orthorhombic Ti3TaMn4 (Pmmm, #47)
functional: r²SCAN+rVV10
cell volume per atom: 13 Å^3/atom

Fe3As2O8 (P-1)
functional: PBEsol
lowest q = 0 optical phonon frequency ν_opt (minus sign if imaginary): -29.35 cm⁻¹

monoclinic B2SbAs (Cm, #8), ε_[100] = +2%, uniaxial
functional: GLLB-SC
hole effective mass (harmonic mean over directions): 0.288 m0

hexagonal YRh6Ge4 (P-6m2, #187)
functional: r2SCAN
formation energy per atom: -0.8 eV per atom

tetragonal TaCo (P4/nmm, #129)
functional: r²SCAN+rVV10
magnetization M: 0.6 μB per atom

wurtzite-stannite copper zinc silicon selenide, at a pressure of 1 GPa
functional: r2SCAN
strong optical absorption onset E_onset at 10 μm⁻¹: 2.612 eV
reflectance at 589 nm: 27.18 %
real refractive index (589 nm): 3.161
k at 589 nm: 0.224
real refractive index (193 nm): 2.328
k at 193 nm: 1.992

monoclinic SrN6 (P2_1/m, #11), ε_[100] = +0.5%, uniaxial
functional: PBEsol
cell volume per atom: 14 Å^3/atom

CdZnGe2As4 (I-4)
functional: PBEsol
cell volume per atom: 24 Å^3/atom

PbMgS2 (P3m1)
functional: GLLB-SC
computed E_g: 2.6 eV

orthorhombic Ti3VN4 (Cmmm, #65)
functional: r2SCAN
cell volume per atom: 9 Å^3/atom

Rh2Pt3Cu2 (R3m)
functional: PET-OMat-S (machine-learned potential)
formation energy per atom: 0.0 eV per atom

hexagonal Hf6NiAs2 (P-62m, #189), at the lattice parameters of Ti6NiAs2
functional: HISS
electronic density of states near the Fermi level (within about 0.2 eV): 0.400 states/eV per atom

tetragonal Ta6AlGa (P-4m2, #115)
functional: SevenNet-0 (machine-learned potential)
cell volume per atom: 18 Å^3/atom

tetragonal Mg3PtAg2 (P4/mmm, #123)
functional: r2SCAN
reflectance at 589 nm: 73.41 %
real refractive index (589 nm): 1.333
k at 589 nm: 3.823
real refractive index (193 nm): 0.819
k at 193 nm: 1.387

trigonal ZrMo3Se2Te6 (P3m1, #156)
functional: HSE06
remark: doubtful: it includes the strain energy of another functional's geometry
formation energy per atom: -0.5 eV per atom

monoclinic In4BAs3Sb2 (Cm, #8), biaxially strained by -1% in the (001) plane
functional: PBEsol
strain-induced change in total energy: 1.746 meV per atom
direction-averaged in-plane stress σ_ip (positive for tension): -1.004 GPa

trigonal Cu6CAs2 (P-31m, #162), at a pressure of 10 GPa
functional: HSE03
computed E_g: 0.0 eV

Au2Ag4Sn3 (P-1)
functional: PBEsol
formation energy per atom: -0.1 eV per atom

rhombohedral KGdTe2 (R-3m, #166), ε_[1-100] = +0.5%, uniaxial
functional: PBEsol
largest local spin magnetic moment μ_spin: 6.954 μB
strain-induced change in total energy: 0.112 meV per atom
σ_uniaxial (tensile > 0): 0.207 GPa

cubic Y2S3 (yttrium sesquisulfide) (Ia-3, #206)
functional: r2SCAN
effective mass of electrons: 0.60 m0

Mg2RuCu (P4/mmm), +3% biaxial strain in the (110) plane
functional: PBEsol
electronic density of states near the Fermi level (within about 0.2 eV): 0.474 states/eV per atom
mean carrier speed at the Fermi energy: 4.267 10⁵ m/s
strain-induced change in total energy: 14.31 meV per atom
direction-averaged in-plane stress σ_ip (positive for tension): 5.169 GPa

monoclinic Mo4ReS9Te (Cm, #8), biaxially strained by -0.8% in the (001) plane
functional: rVV10
cell volume per atom: 19 Å^3/atom

orthorhombic HfSnS2Te2 (Imma, #74), biaxially strained by -1.2% in the (001) plane
functional: SCAN
electronic density of states near the Fermi level (within about 0.4 eV): 0.279 states/eV per atom

monoclinic Fe6Al5Ga3 (Pm, #6)
functional: PBEsol
electronic density of states near the Fermi level (within about 0.4 eV): 0.937 states/eV per atom
spin polarisation of the electronic states near the Fermi level: -53.99 %
largest local spin magnetic moment μ_spin: 1.927 μB

cubic MoCd12 (Im-3, #204)
functional: r2SCAN
density: 8.549 g/cm³
average nearest-neighbor distance ⟨d_NN⟩: 2.966 Å
cell length a: 8.249 Å
mean Mo-site bond distance (CN = 12): 2.966 Å

wurtzite magnesium telluride, ε_[11-20] = -3%, uniaxial
functional: r2SCAN
cell volume per atom: 33 Å^3/atom
observed: unstrained MgTe (P63mc): volume 32.42 Å³/atom (diffraction)

HgVS2 (Pmc21), spins ferromagnetic
functional: r²SCAN+D3(BJ)
computed E_g: 0.0 eV

rhombohedral Ag3AuS2 (R32, #155)
functional: HSE12s
computed E_g: 2.1 eV

cubic BaFeO3 (Pm-3m, #221), ε_[001] = +2.4%, uniaxial
functional: LDA
electronic density of states near the Fermi level (within about 0.2 eV): 0.236 states/eV per atom
spin polarisation of the electronic states near the Fermi level: -18.66 %
largest local spin magnetic moment μ_spin: 2.865 μB

tetragonal LaAuAg (I4mm, #107)
functional: r2SCAN
cell volume per atom: 24 Å^3/atom

hexagonal Lu2N (P6_3mc, #186)
functional: PET-OMat-S (machine-learned potential)
formation energy per atom: -1.2 eV per atom

tetragonal URhGa5 (P4/mmm, #123), ε_[100] = +2.4%, uniaxial
functional: PBEsol
computed E_g: 0.0 eV